Calculated properties

zinc-blende aluminum monophosphide was studied in SevenNet-l3i5 (machine-learned potential), where its Voigt–Reuss–Hill shear modulus equals 41.52 GPa, its modulus of elasticity (Hill average) equals 107.3 GPa, its elastic stiffness constant C11 equals 120.3 GPa, its elastic stiffness constant C12 equals 68.91 GPa, its elastic stiffness constant C44 equals 57.25 GPa and its Poisson's ratio (Voigt–Reuss–Hill average) equals 0.292.

ordered Ba0.5Sr0.5TiO3 (space group R3m) was studied in DFT-r2SCAN, where its mean atomic volume equals 12.5 Å3/atom.

The Ga(Sn) defect (site 2 of 2) in ordered Sn0.75Ge0.25O2 (space group Immm) (1 in 6) was studied in SevenNet-l3i5+D3(BJ) (machine-learned potential), where its substitution energy equals 1.50 eV.

Within AM05, the (110) surface of yttrium scandium nitride YScN2 (space group P4/mmm) (4.7 Å film) is found to have a conduction band minimum below the vacuum level of 2.23 eV.

The (111) surface of ceria (ceric oxide) (space group Fm-3m) (12.5 Å film) was studied in DFT-PBEsol, where its surface energy γ equals 0.80 J m⁻². As measured, CeO2 (Fm-3m) has a mean surface energy of 1.16 J/m² (surface enthalpy, anhydrous surface, averaged over facets, calorimetry on nanoparticles).

Within DFT-PBEsol, Zn6Ga2AlBN8 (space group P1) is found to have an effective mass of electrons of 0.25 mₑ.

magnesioferrite (magnesium ferrite) was studied in MACE-MPA-0 (machine-learned potential) (remark: not the ground state), where its mean atomic volume equals 11.4 Å3/atom. In the lab, it shows a volume of 10.43 Å³/atom (diffraction).

Within DFT-r2SCAN, ordered Sn0.5Ge0.25Si0.25 (space group Pmm2) (remark: doubtful: it includes the strain energy of another functional's geometry) is found to have an E_f of 0.12 eV/atom.

Within DFT-r2SCAN, TiMoS2Se2 (space group P-6m2) (remark: doubtful) is found to have a density of states N(E) averaged over approximately E_F ± 0.4 eV of 0.359 states/eV per atom.

the Co-Al compound CoAl6 (space group Immm) was studied in PET-OMat-S (machine-learned potential), where its minimum optical phonon frequency ω_min at the Γ point (imaginary modes negative) equals 83.52 cm^-1.

The (11-20) surface of CdZnSe2 (space group R3m) (6.3 Å film) was studied in HSE06@PBE, where its theoretical minimum vertical band gap equals 2.454 eV. Experimentally, bulk CdZnSe2 (alloy, F-43m) has a band gap of 2.1 eV (experimental value quoted from Adachi's 2009 compilation).

The Mg(Ti)⁰ defect in a sheet of MgTiO3 (magnesium titanium trioxide) (30-atom cell) was studied in DFT-HSE06 (remark: doubtful), where its ionisation energy equals 4.90 eV.

Within DFT-PBEsol, a (10-10)-oriented film of ZrS (zirconium monosulfide) (about 12 Å thick, with Se for the outermost S) is found to have a work function Φ of 3.90 eV.

The (100) surface of palladium nickel germanide PdNiGe2 (space group Pmn2_1) (3.5 Å film) was studied in DFT-r2SCAN, where its density of states N(E) averaged over approximately E_F ± 0.2 eV equals 0.614 states/eV per atom.

The I(S) defect in CaLa2S4 (calcium lanthanum sulphide) (space group I-42d) (1 in 16) was studied in DFT-r2SCAN, where its cell length a equals 8.729 Å, its c equals 8.889 Å, its mean dopant–neighbour distance over the 9 closest atoms equals 3.284 Å and its change in average atomic volume equals 2.596 %.

ordered Na0.5Li0.5Cl (space group R-3m) was studied in DFT-PBEsol, where its mean atomic volume equals 19.0 Å3/atom.

Within vdW-DF, the titanium iridium oxide TiIrO4 (space group Cmmm) is found to have a density of states N(E) averaged over approximately E_F ± 0.4 eV of 0.370 states/eV per atom.

Within PBEsol+U, the cesium manganese mercury fluoride Cs2MnHgF6 (space group Fm-3m) is found to have a mean atomic volume of 18.8 Å3/atom.

Within DFT-r2SCAN, ordered Na0.5Li0.5I3O8 (space group P-4) is found to have a theoretical band-gap energy of 3.66 eV.

Within DFT-PBEsol, the (010) surface of mercury zinc telluride Hg2ZnTe3 (space group Imm2) (6.9 Å film) is found to have an ionisation energy of 5.05 eV.

Within DFT-PBEsol, the (100) surface of GaAl2 (space group C2/m) (21.0 Å film) is found to have a work function Φ of 4.13 eV.

ordered Hg0.4Mg0.2Zn0.4S0.4Te0.6 (space group Pm) was studied in DFT-PBEsol, where its mean atomic volume equals 27.8 Å3/atom.

The Cl(N) defect in delta′-niobium(III) nitride (space group P6_3/mmc) (1 in 18) was studied in optB88-vdW (remark: doubtful: it includes the strain energy of another functional's geometry), where its substitution energy equals 5.56 eV.

Within PET-OMat-S (machine-learned potential), the Se(As) defect (site 3 of 4) in gallium aluminum arsenide GaAl5As6 (space group Pmm2) (1 in 24) is found to have a substitution energy of -0.29 eV.

Within r²SCAN+rVV10, a sheet of α-SnO (space group P4/nmm) (1 layer) is found to have an ionisation energy of 5.82 eV. Experiment gives SnO (P4/nmm) an ionisation energy of 4.65 eV (film, p-type, measured in air, photoelectron spectroscopy in air).

The (100) surface of TaRe (space group Cmmm) (7.9 Å film) was studied in DFT-PBE (remark: doubtful: it includes the strain energy of another functional's geometry), where its surface energy γ equals 3.46 J m⁻².

A neutral Si vacancy (site 3 of 5) in SiGe (space group Cm) (30-atom cell) was studied in DFT (LDA), where its theoretical ε(lowest unoccupied) − ε(highest occupied) equals 0.000 eV.

A 2D form of ordered Hf0.5Zr0.5S2 (space group C2/m) (2 layers) was studied in PBE+D3(BJ), where its conduction band minimum below the vacuum level equals 5.31 eV.

Within DFT-PBEsol, CaF2 (calcium difluoride) (space group I4/mmm) (under -2% of biaxial strain in the (001) plane) is found to have a cell length a of 3.760 Å and a c of 5.493 Å.

Within DFT-r2SCAN, the (110) surface of ordered Hf0.5Zr0.5C (space group P4/mmm) (4.7 Å film) is found to have a surface energy γ of 1.85 J m⁻².

The (100) surface of BaScO2I (space group Cmcm) (12.1 Å film) was studied in r²SCAN+D3(BJ)-ATM (remark: doubtful: it includes the strain energy of another functional's geometry), where its surface energy γ equals 1.16 J m⁻².

Within DFT (LDA), the scandium indium oxide ScInO3 (space group R-3) is found to have a theoretical minimum vertical band gap of 3.347 eV.